| crystal | symmetry | system | functional | remark | result | experiment |
|---|---|---|---|---|---|---|
| Mg3ZnO4 | Pm-3m | -1% biaxial strain in the (001) plane | r²SCAN | - | volume 9.3 Å³ per atom | - |
| AlZr3 | Pm-3m | under 6 GPa pressure | LDA | - | volume 18.8 Å³ per atom | AlZr3 (Pm-3m) at ambient pressure: volume = 21.18 Å³/atom (diffraction) |
| alpha-GeTe | R3m | under biaxial strain of -2% in the (0001) plane | GGA-PBEsol | doubtful: the gap is so narrow that the bands may be crossed or inverted | calculated band gap 0.08 eV | unstrained GeTe (R3m): optical gap = 0.5 eV |
| In3La | Pm-3m | - | AM05 | - | density of states within about 0.2 eV of the Fermi level 0.527 states/eV per atom | - |
| Al2GaN3 | I4/mmm | (100) biaxial strain, ε∥ = -2.25%, ε⊥ = 0 | CHGNet 0.3.0 (machine-learned potential) | - | energy relative to the unstrained cell 16.07 meV/atom; mean in-plane stress, positive in tension -12.76 GPa | - |
| Al2BP3 | P3m1 | under biaxial strain of -1.6% in the (0001) plane | MS2 | - | calculated band gap 1.10 eV | - |
| TlBiS2 | R-3m | - | GGA-PBEsol | without LO-TO splitting | top optical phonon 237 cm⁻¹ | - |
| MoNRu | I-4m2 | - | GGA-PBEsol | - | volume 11.5 Å³ per atom | - |